Compound & Space group & Case & Method & Result & measured \\
\hline
Sc2Ge2S5 & P-3m1 & - & rev-vdW-DF2 & lattice constant a 3.761 Å; lattice constant c 15.19 Å & - \\
trigonal Sn$_2$GeSeTe$_2$ & P3m1, #156 & - & r²SCAN & lattice constant a 4.298 Å; lattice constant c 11.14 Å & - \\
Y3ScO6 & R3 & Hf substituting for Y (site 2 of 3), 1 in 9 & PBE & lattice constant a 5.670 Å; lattice constant c 14.92 Å; mean distance from the doped site to its 6 nearest neighbours 2.147 Å; change in volume per atom -0.899 % & - \\
orthorhombic lanthanum nickel dicarbide & Amm2, #38 & boron substituting for carbon (B$_{\mathrm{C}}$), sublattice concentration 1/16 & PBE & lattice constant a 3.980 Å; lattice constant b 4.602 Å; lattice constant c 6.147 Å; mean distance from the doped site to its nearest neighbour 1.459 Å; change in volume per atom 0.440 % & - \\
K$_{3}$NbO$_{8}$ & I-42m & Rb at the K position (8-fold site), 1 out of 12 & r²SCAN & lattice constant a 6.840 Å; lattice constant c 7.792 Å; mean distance from the doped site to its 8 nearest neighbours 2.807 Å; change in volume per atom 1.332 % & - \\
tetragonal BaCa$_2$PAs & P4mm, #99 & sulfur substituting for phosphorus (S$_{\mathrm{P}}$), sublattice concentration 1/6 & PBE & lattice constant a 5.014 Å; lattice constant c 7.296 Å; mean distance from the doped site to its 5 nearest neighbours 2.849 Å; change in volume per atom -0.026 % & - \\
monoclinic Al$_3$B$_5$As$_8$ & Cm, #8 & silicon substituting for boron (Si$_{\mathrm{B}}$) (site 1 of 5), Si doping level: 10% & r²SCAN & lattice constant a 12.83 Å; lattice constant b 3.614 Å; lattice constant c 12.31 Å; mean distance from the doped site to its 4 nearest neighbours 2.326 Å; change in volume per atom 2.607 % & - \\
tetragonal bismuth(III) oxyiodide & - & titanium substituting for bismuth (Ti$_{\mathrm{Bi}}$), sublattice concentration 1/8 & PBE+D3(BJ) & lattice constant a 3.960 Å; lattice constant c 9.104 Å; mean distance from the doped site to its 4 nearest neighbours 2.022 Å; change in volume per atom -2.208 % & - \\
NbMoSe$_4$ & - & two-dimensional (2D) nanosheet & PBEsol & lattice constant a 3.351 Å; lattice constant b 5.800 Å; height between the outermost atoms 3.371 Å & - \\
trigonal Zn$_6$S$_2$Se$_3$Te & P3m1, #156 & - & PBEsol & lattice constant a 3.966 Å; lattice constant c 19.56 Å & - \\
tetragonal Cu$_2$InAlSe$_4$ & I$\bar{4}$, #82 & - & PBE & lattice constant a 5.761 Å; lattice constant c 11.49 Å & - \\
TaV4Mo & F-43m & Fe substituting for V, 1 in 16 & PBEsol & lattice constant a 6.967 Å; mean distance from the doped site to its 6 nearest neighbours 2.423 Å; change in volume per atom -1.043 % & - \\
monoclinic Fe$_3$CoPt$_5$Ni$_3$ & P2/m, #10 & aluminum substituting for iron (Al$_{\mathrm{Fe}}$) (next to 2 Co, 4 Ni and 6 Pt), Al doping level: 16.7% & PBE & lattice constant a 5.308 Å; lattice constant b 3.809 Å; lattice constant c 8.257 Å; mean distance from the doped site to its 12 nearest neighbours 2.673 Å; change in volume per atom 0.091 % & - \\
corundum-type In2O3 & R-3c & - & PBEsol & lattice constant a 5.517 Å; lattice constant c 14.54 Å; density 7.219 g/cm³; mean distance to the nearest neighbour 2.132 Å; mean distance from In to its 6 nearest neighbours 2.196 Å & a = 5.487, c = 14.51 Å (diffraction), density = 7.3115 g/cm³ (α, corundum) \\
orthorhombic In$_7$GaAs$_8$ & Pmm2, #25 & selenium substituting for arsenic (Se$_{\mathrm{As}}$) (site 5 of 6), sublattice concentration 1/16 & r²SCAN & lattice constant a 4.329 Å; lattice constant b 8.570 Å; lattice constant c 12.12 Å; mean distance from the doped site to its 4 nearest neighbours 2.697 Å; change in volume per atom 1.261 % & - \\
phenacite-type trigermanium tetranitride & - & - & PBEsol & lattice constant a 8.051 Å; lattice constant c 3.082 Å; density 5.258 g/cm³; mean distance to the nearest neighbour 1.836 Å; shortest distance between two atoms 1.833 Å & a = 8.028, c = 3.077 Å (β); Ge3N4 (phase not stated): density = 5.24 g/cm³ (298 K) \\